DFT results

[PBEsol] As2 Fe1 N2 Sn1 Th2 in P-4m2: volume = 18.6 Å³ per atom
[PET-OMat-S (machine-learned potential)] L12 VPd₃: volume = 14.8 Å³ per atom; vs experiment: VPd3 (I4/mmm): volume 14.34 Å³/atom (diffraction)